{"compound": "ScNiPd3In", "space_group": "R3m, no. 160", "system": "on the lattice of GdNiPd3In", "method": "DFT (r2SCAN)", "theoretical bandgap energy [eV]": 0.0}
{"compound": "FePt5", "space_group": "C2/m", "system": "+2% biaxial strain in the (100) plane", "method": "PBEsol+DMFT", "theoretical bandgap energy [eV]": 0.0}
{"compound": "Si2CO6", "space_group": "C222", "method": "HSE06@PBE", "theoretical bandgap energy [eV]": 8.0}
{"compound": "Ti3Si", "space_group": "Fm-3m, no. 225", "method": "PBEsol+DMFT", "theoretical bandgap energy [eV]": 0.0}
{"compound": "Tl2MnF4", "space_group": "I4/mmm, no. 139", "method": "hybrid DFT (HSE06)", "theoretical bandgap energy [eV]": 2.7}
{"compound": "GeSiC", "space_group": "I-4m2", "method": "HLE17", "theoretical bandgap energy [eV]": 0.3}
{"compound": "antiperovskite Li3SeH", "method": "hybrid DFT (HSE06)", "theoretical bandgap energy [eV]": 4.5}
{"compound": "K2HfPoO6", "space_group": "Fm-3m, no. 225", "method": "DFT (PBEsol)", "theoretical bandgap energy [eV]": 0.6}
{"compound": "Ti2SbBi", "space_group": "R-3m, no. 166", "method": "hybrid DFT (HSE06)", "theoretical bandgap energy [eV]": 0.0}
{"compound": "Pb5ZnS3Te3", "space_group": "P3m1", "method": "r²SCANh", "theoretical bandgap energy [eV]": 1.2}
{"compound": "Cu2CaSiTe4", "space_group": "I-42m", "method": "hybrid DFT (HSE06)", "theoretical bandgap energy [eV]": 1.7}
{"compound": "YSc2Al2N5", "space_group": "C2/m", "system": "-0.5% biaxial strain in the (001) plane", "method": "DFT (r2SCAN)", "theoretical bandgap energy [eV]": 1.2}
{"compound": "Al7As4Sb3", "space_group": "R3, no. 146", "system": "+2.4% uniaxial strain along [0001], other dimensions held", "method": "DFT (r2SCAN)", "theoretical bandgap energy [eV]": 1.6, "experimental value": "Al7As4Sb3 (alloy, F-43m): band gap = 1.64 eV (film, photocurrent spectrum)"}
{"compound": "ε-InSe", "space_group": "P-6m2, no. 187", "method": "GW (G₀W₀@HSE06)", "theoretical bandgap energy [eV]": 1.6, "experimental value": "band gap = 1.31 eV (4 K, near-band-edge photoluminescence peak)"}
{"compound": "Ti6Mo7", "space_group": "R-3m, no. 166", "method": "DFT (PBEsol)", "theoretical bandgap energy [eV]": 0.0}
{"compound": "WSbBi", "space_group": "C2/m", "method": "hybrid DFT (HSE06)", "theoretical bandgap energy [eV]": 0.0}
{"compound": "PuGe3", "space_group": "P4/mmm", "method": "hybrid DFT (HSE06)", "theoretical bandgap energy [eV]": 0.0}
{"compound": "Li3MoO3H3", "space_group": "R3, no. 146", "method": "hybrid DFT (HSE06)", "theoretical bandgap energy [eV]": 4.2}
{"compound": "YWO4", "space_group": "I41/a, no. 88", "system": "at 6 GPa", "method": "rMS-RPBEl", "theoretical bandgap energy [eV]": 0.0}
{"compound": "RuCrSb2", "space_group": "Pmc21, no. 26", "method": "vdW-DF-C09", "theoretical bandgap energy [eV]": 0.0}
{"compound": "Cu6InGe", "space_group": "P4/mmm, no. 123", "method": "hybrid DFT (HSE06)", "theoretical bandgap energy [eV]": 0.0}
{"compound": "MgSc2N", "space_group": "P63/mmc", "system": "+3% biaxial strain in the (0001) plane", "method": "LDA (VWN)", "theoretical bandgap energy [eV]": 0.0}
{"compound": "Sn5CdTe6", "space_group": "C2/m, no. 12", "system": "+3% uniaxial strain along [010]", "method": "hybrid DFT (HSE06)", "theoretical bandgap energy [eV]": 0.0}
{"compound": "Au8In2Bi", "space_group": "P-1, no. 2", "system": "+0.8% biaxial strain in the (100) plane", "method": "DFT (r2SCAN)", "theoretical bandgap energy [eV]": 0.0}
{"compound": "ordered AgTe0.5S0.5", "space_group": "Cmc21, no. 36", "method": "DFT (PBEsol)", "theoretical bandgap energy [eV]": 0.0}
{"compound": "InNi4", "space_group": "Immm, no. 71", "system": "no spin", "method": "DFT (PBEsol)", "theoretical bandgap energy [eV]": 0.0}
{"compound": "C4F6", "space_group": "R-3m", "system": "at 4.5 GPa", "method": "rVV10", "theoretical bandgap energy [eV]": 5.5}
{"compound": "beta-berlinite (AlPO4)", "method": "TPSS", "theoretical bandgap energy [eV]": 6.1, "experimental value": "AlPO4 (phase not stated): optical gap = 8.1 eV"}
{"compound": "Ti4W5", "space_group": "P-3m1, no. 164", "system": "+1% biaxial strain in the (10-10) plane", "method": "hybrid DFT (HSE06)", "theoretical bandgap energy [eV]": 0.0}
{"compound": "Li4NI", "space_group": "P4/nmm, no. 129", "method": "r²SCAN+D3(BJ)", "theoretical bandgap energy [eV]": 0.8}
{"compound": "Sn3Br4I2", "space_group": "P-3m1", "system": "+1% biaxial strain in the (0001) plane", "method": "ωB97X", "theoretical bandgap energy [eV]": 6.5}
{"compound": "Sn3Se4", "space_group": "C2/m", "method": "DFT (PBEsol)", "theoretical bandgap energy [eV]": 0.0}